{"formula": "RhTi3", "sg": "Pm-3n", "xc": "LAK", "heat of formation [eV/atom]": -0.38}
{"formula": "chalcopyrite CuBS2", "xc": "r2SCAN meta-GGA", "mean atomic volume [Å³/atom]": 14.1}
{"formula": "Rh2Y2Mg", "sg": "Immm", "case": "pressurized to 1.5 GPa", "xc": "PET-OMat-S (machine-learned potential)", "remark": "without LO-TO splitting", "highest phonon wavenumber at q = 0 (without LO–TO splitting) [cm^-1]": 317}
{"formula": "AlTiW2", "sg": "P42/mmc", "xc": "SCAN", "remark": "doubtful: it includes the strain energy of another functional's geometry", "heat of formation [eV/atom]": -0.13}
{"formula": "WRuCN", "sg": "I41md", "xc": "HSE06 hybrid DFT", "heat of formation [eV/atom]": 0.42}
{"formula": "LaTeSe2O", "sg": "P4/nmm", "xc": "SevenNet-l3i5 (machine-learned potential)", "VRH shear modulus G [GPa]": 19.97, "Young's modulus E in the Hill approximation [GPa]": 53.65, "elastic stiffness coefficient c11 [GPa]": 99.53, "elastic stiffness coefficient c12 [GPa]": 57.53, "elastic stiffness coefficient c13 [GPa]": 32.05, "elastic stiffness coefficient c33 [GPa]": 80.52}
{"formula": "In2HgSe4", "sg": "P-42m", "xc": "HSE06 hybrid DFT", "heat of formation [eV/atom]": -0.58}
{"formula": "AuLaO", "sg": "P4/nmm", "xc": "r2SCAN meta-GGA", "mean atomic volume [Å³/atom]": 20.6}
{"formula": "AgMgNaF6", "sg": "P312", "xc": "HSE06 hybrid DFT", "remark": "doubtful: the cells may be in different spin or electronic states, so their differences needn't come from the stated change", "calculated band gap Eg [eV]": 0.00}
{"formula": "In2Al", "sg": "I4/mcm", "xc": "HSE06 hybrid DFT", "density of states within about 0.2 eV of the Fermi energy [states/eV per atom]": 0.373}
{"formula": "La2O2Te", "sg": "I4/mmm", "case": "under uniaxial strain of +0.75% in the [110] direction", "xc": "PET-OMat-S (machine-learned potential)", "mean atomic volume [Å³/atom]": 22.7, "measured": "unstrained La2O2Te (I4/mmm): volume 22.13 Å³/atom (diffraction)"}
{"formula": "Pt6FeMn2Mg3", "sg": "Cmmm", "xc": "HSE06 hybrid DFT", "remark": "not the ground state", "calculated band gap Eg [eV]": 0.00}